chalcopyrite copper gallium telluride / r²SCANh / volume 27.2 Å^3/atom
anatase titanium dioxide in I4_1/amd / r²SCAN+U+rVV10 / volume 11.4 Å^3/atom; vs expt.: volume 12.01 Å³/atom (diffraction)